compound; space group; system; theory; remark; result; experiment
Gd2O2Se; I4/mmm; (101) surface, 10.9 Å film; DFT (PBEsol); -; "mean distance to the nearest neighbour 2.346 Å; distance between the film's outermost nuclei 9.666 Å; shortest distance between two atoms 2.108 Å"; -
NiAs-type NiTe; -; neutral B interstitial (B_i), under +0.5% of biaxial strain in the (0001) plane, 32-atom cell, Te-rich; PET-OMAD-S (machine-learned potential); -; formation energy 2.7 eV; -
Hg4Te3S; P-43m, cubic; Cl replacing Te (ClTe), 1 in 12; DFT (PBEsol); -; "lattice constant a 6.362 Å; mean distance from the doped site to its 4 nearest neighbours 2.929 Å; change in volume per atom -0.051 %"; -
GaGeTe; R-3m, rhombohedral; As replacing Te (AsTe), 12.5% As; PBE+D3(BJ); -; computed gap between filled and empty levels 0.000 eV; -
Zn3S2Se; P3m1, trigonal; -; DFT (PBEsol); -; "lattice constant a 3.851 Å; lattice constant c 9.438 Å"; -
Ge2NCl; Pmn21, orthorhombic; -; DFT (LDA); -; computed band gap 0.8 eV; -
Ti2AgLi; P4mm, tetragonal; Hf replacing Ti (HfTi) (next to 4 Li and 8 Ti), 12.5% Hf; DFT (PBE); -; "lattice constant a 2.930 Å; lattice constant c 8.263 Å; mean distance from the doped site to its 12 nearest neighbours 2.990 Å; change in volume per atom 1.806 %"; -
In3Al2N2As3; Cm, monoclinic; -; DFT (PBEsol); -; computed band gap 0.0 eV; -
SiGe; P-6m2, hexagonal; Mn replacing Si (MnSi), 1 in 18; DFT (PBE); -; substitution energy 1.8 eV; -
Sr2TiSnO6; I4/m, tetragonal; -; DFT (LDA); -; "lattice constant a 5.531 Å; lattice constant c 7.967 Å; density 5.966 g/cm³; mean distance to the nearest neighbour 2.072 Å; shortest distance between two atoms 1.936 Å"; -
FeCoB2; Amm2; (010) surface, 8.6 Å film; r²SCAN+rVV10; doubtful; work function 4.6 eV; -
In2GaP2Sb; P3m1, trigonal; neutral In vacancy (VIn) (next to 1 P and 3 Sb), 24-atom cell, from the pure elements; DFT (PBEsol); -; formation energy 1.0 eV; -
WSSe; P-3m1, trigonal; freestanding sheet, 3 layers; PBE+D3(BJ); doubtful; ionization energy 5.0 eV; -
FePtNi2; Cmmm, orthorhombic; -; DFT (PBE); -; "density of states within about 0.4 eV of the Fermi level 1.009 states/eV per atom; spin polarisation near the Fermi level -53.29 %; largest spin moment on one atom 2.889 μB"; -
(10-10) Sc2InN3 surface; P-3m1, trigonal; 11.3 Å film; DFT (PBE); -; surface energy 2.6 J/m²; -
SnGe; F-43m, cubic; As replacing Ge (AsGe), 12.5% As; DFT (PBE); doubtful; density of states within about 0.4 eV of the Fermi level 0.172 states/eV per atom; -
Si3N4; -; slab cut parallel to the (0001) plane, about 7 Å thick; SCAN; -; electron affinity 3.6 eV; -
(11-20) Al2PAs surface; R3m, rhombohedral; 5.9 Å film; DFT (PBEsol); -; ionization energy 5.5 eV; -
α-MgCl2; R-3m; sheet, 1 layer; GLLB-SC; -; computed band gap 10.4 eV; bulk MgCl2 (R-3m): band gap = 9.2 eV
C54 RuAl2; -; neutral O interstitial (O_i), 24-atom cell, Ru-rich; DFT (PBEsol); -; formation energy -0.5 eV; -
(010) InGaAlP3 surface; Cm, monoclinic; 7.9 Å film; DFT (PBEsol); -; ionization energy 5.5 eV; -
Ta3Se4; C2/m, monoclinic; -; DFT (PBE); -; volume 20 Å³ per atom; -
karrooite (MgTi2O5); Cmcm, orthorhombic; -; DFT (PBEsol); -; volume 11 Å³ per atom; volume = 11.37 Å³/atom (diffraction)
NbWS2Se2; P3m1, trigonal; neutral W vacancy (VW), 24-atom cell; PBE+D3(BJ); -; density of states within about 0.4 eV of the Fermi level 0.661 states/eV per atom; -
orthorhombic TiNiSi; Pnma; (001) surface, 14.1 Å film; DFT (LDA); -; density of states within about 0.2 eV of the Fermi level 0.691 states/eV per atom; -
NaZnSb; P4/nmm; Cu substituting for Zn, 1 in 8; DFT (r2SCAN); -; density of states within about 0.4 eV of the Fermi level 0.157 states/eV per atom; -
HfZrGe2O8; I-4; neutral Ge vacancy (site 1 of 2), 24-atom cell; DFT (PBE); -; "net spin moment of the cell 4 μB; largest spin moment on one atom 0.720 μB"; -
Ga4AlP5; I-4, tetragonal; -; DFT (r2SCAN); -; hole mass (harmonic mean over directions) 0.250 m_e; -
Cu3Sn; -; slab cut parallel to the (0001) plane, about 8 Å thick; DFT (PBEsol); -; density of states within about 0.2 eV of the Fermi level 0.283 states/eV per atom; -
BiSbSe3; R3m, rhombohedral; -; r²SCAN+D3(BJ); -; "lattice constant a 4.083 Å; lattice constant c 29.09 Å; density 6.733 g/cm³; mean distance to the nearest neighbour 2.857 Å; mean spacing of the layers 9.697 Å"; -
TiMoSi4; F222, orthorhombic; -; DFT (LDA); -; density of states within about 0.4 eV of the Fermi level 0.378 states/eV per atom; -
NiAl5; C2/m; -; DFT (PBE); -; volume 15 Å³ per atom; -